Calculated properties

When ZrSr₂O₂S₂ (I4/mmm, No. 139) is calculated with DFT (LDA), the energy of formation is -2.91 eV/atom. We ran DFT-PBEsol on the calcium lanthanum iron germanide CaLaFe₄Ge₄ (P4/mmm, No. 123) and found that its net moment is 0.19 μB/atom. We ran DFT-r2SCAN on the silver tin antimonide AgSn₂Sb (R3̄m, No. 166) (-1% biaxial strain in the (0001) plane) and found that its calculated band gap is 0.00 eV. When the zirconium titanium vanadium nitride ZrTiVN₃ (P3m1, No. 156) is calculated with WC, the density of states within about 0.4 eV of the Fermi level is 0.569 states/eV per atom. When the magnesium copper phosphide MgCuP (P4/nmm, No. 129) is calculated with DFT-HSE06, the elastic constant C13 is 71.19 GPa, the elastic constant C33 is 164.0 GPa, the elastic constant C44 is 64.60 GPa, the Poisson's ratio (Hill average) is 0.280, the longitudinal speed of sound in a polycrystal is 6.113 km/s and the transverse speed of sound in a polycrystal is 3.382 km/s. We ran rev-vdW-DF2 on Ga₂TeSe (P6₃mc, No. 186) (-0.8% biaxial strain in the (0001) plane) and found that its lowest optical phonon at the zone centre (negative if imaginary) is 14.22 cm⁻¹. We ran DFT-PBEsol on AlGa₇N₄P₄ (P3m1, No. 156) and found that its volume is 15.5 Å³/atom. We ran DFT-PBEsol on CsCl-type NpSe and found that its elastic constant C12 is 64.40 GPa, its elastic constant C44 is 53.28 GPa, its largest spin moment on one atom is 4.242 μB, its Poisson's ratio (Hill average) is 0.276, its longitudinal speed of sound in a polycrystal is 3.585 km/s and its transverse speed of sound in a polycrystal is 1.996 km/s. In experiments on NpSe (Fm-3m), the ordered moment is 1.3 μB (for Np).